Calculated properties

La3AsS3 (P21/m); PBEsol; V/N: 28.0 Å³ per atom
Au2PSe (R-3m); PET-OMAD-S (machine-learned potential); V/N: 18.2 Å³ per atom
LiNbFeSn (F-43m), -0.5% biaxial strain in the (001) plane; r2SCAN; V/N: 14.2 Å³ per atom
WV2S6 (C2/m); r2SCAN+rVV10; V/N: 17.8 Å³ per atom
NpGa3 (P4/mmm); PET-OMat-S (machine-learned potential) (remark: not the ground state); V/N: 19.5 Å³ per atom
CrAu2 (I4/mmm); HSE06; V/N: 17.3 Å³ per atom
Mo3Ga2 (P4/mbm); SOGGA11; V/N: 15.5 Å³ per atom
Cs2NiRhS4 (P2/c), -2% uniaxial strain parallel to [010]; HSE06; V/N: 22.0 Å³ per atom
AuFeClBr3 (P1); rev-vdW-DF2; V/N: 29.4 Å³ per atom
In4Ga3P3As4 (R3m), at 1.5 GPa; HSE06; V/N: 24.4 Å³ per atom
GaAl4As5 (I-4m2), +2% uniaxial strain parallel to [110]; PET-OMAD-S (machine-learned potential); V/N: 23.0 Å³ per atom
GaF3 (R-3c); PET-MAD-S 1.6 (machine-learned potential); V/N: 11.4 Å³ per atom [expt.: volume = 11.77 Å³/atom (293 K, diffraction)]
NbV4Rh5 (P4/mmm); r2SCAN; V/N: 13.9 Å³ per atom
Mg4CuGa (I422), at 6 gigapascals; r2SCAN; V/N: 17.2 Å³ per atom
Zn2Cd2S2TeSe (P4/mmm); PET-MAD-S 1.6 (machine-learned potential); V/N: 21.3 Å³ per atom
Pt2Zr2O (P4/mmm); LDA; V/N: 15.3 Å³ per atom
W3GaC2 (P6_3/mmc); PBEsol; V/N: 12.2 Å³ per atom
Mn3Pd4In (I4/mmm); PET-OMat-S (machine-learned potential) (remark: not the ground state); V/N: 15.8 Å³ per atom
RuCoNiAl3 (P-3m1), P-3m1 ordered phase, 100% dissimilar pairs; SevenNet-l3i5 (machine-learned potential); V/N: 12.4 Å³ per atom
CuAgBiF8 (Cm), -2.25% uniaxial strain along [100]; SevenNet-l3i5 (machine-learned potential); V/N: 15.3 Å³ per atom
ZnTe (P63/mmc); vdW-DF-C09; V/N: 28.6 Å³ per atom [expt.: ZnTe (F-43m): volume = 28.08 Å³/atom (diffraction)]
Pb4CdTe5 (C2/m), at 3 GPa; r2SCAN; V/N: 31.5 Å³ per atom
KMnBiCl6 (P312), NM calculation; PBEsol; V/N: 28.0 Å³ per atom
TaAs (P6_3/mmc); LDA; V/N: 20.9 Å³ per atom
Mn (Fm-3m), at 10 gigapascals; CHGNet 0.3.0 (machine-learned potential); V/N: 10.3 Å³ per atom [expt.: Mn (I-43m) at ambient pressure: volume = 12.21 Å³/atom (298 K, diffraction)]
NbTa5Mo6 (Immm), at 6 GPa; PBEsol; V/N: 15.9 Å³ per atom
ilmenite-type MnGeO3 (R-3), -0.5% biaxial strain in the (0001) plane; PBEsol; V/N: 10.4 Å³ per atom [expt.: unstrained MnGeO3 (Pbca): volume = 12.20 Å³/atom (diffraction)]
KZn4As3 (P4/mmm); PBEsol+D3; V/N: 20.4 Å³ per atom
Mn2Hg5Ga (Pbam); r2SCAN (remark: not the ground state); V/N: 21.4 Å³ per atom
antiperovskite Ca3SnO (Pm-3m), -1.5% biaxial strain in the (110) plane; OFR2; V/N: 21.4 Å³ per atom [expt.: unstrained Ca3SnO (Pm-3m): volume = 22.59 Å³/atom (diffraction)]
Ba2CuO3 (Immm), -2.4% biaxial strain parallel to (001); PBEsol; V/N: 16.1 Å³ per atom
NbCo2 (P63/mmc), -3% biaxial strain in the (10-10) plane; PET-OMat-S (machine-learned potential); V/N: 12.2 Å³ per atom [expt.: unstrained NbCo2 (Fd-3m): volume = 12.95 Å³/atom (diffraction)]